First-principles data

At the PBEsol level, ordered K₂Na₀.₂₅Li₀.₇₅P [Imm2] shows a volume of 27.7 Å³ per atom.
At the PBEsol level, Ti₂Bi [I4/mmm] shows a volume of 19.7 Å³ per atom.
According to PET-OMat-S (machine-learned potential), YbNi2Ge2 [I4/mmm] has a volume of 15.8 Å³ per atom.
At the r2SCAN level, Co2In3 [P-3m1] shows a volume of 17.9 Å³ per atom.
According to SevenNet-0 (machine-learned potential), ordered Ga₂GeSe₀.₅S₀.₅ [I4̄] has a volume of 23.7 Å³ per atom.
According to r2SCAN, SrAgAuSiTe₃Se [P1] has a volume of 30.4 Å³ per atom.
At the PET-MAD-S 1.6+D3(BJ) (machine-learned potential) level, ordered CdSiP₀.₅As₁.₅ [C2] shows a volume of 22.8 Å³ per atom.
Experimentally, PtSi (Pnma) has a volume of 14.95 Å³/atom (diffraction). At the r2SCAN level, PtSi [I4/mcm] shows a volume of 19.6 Å³ per atom.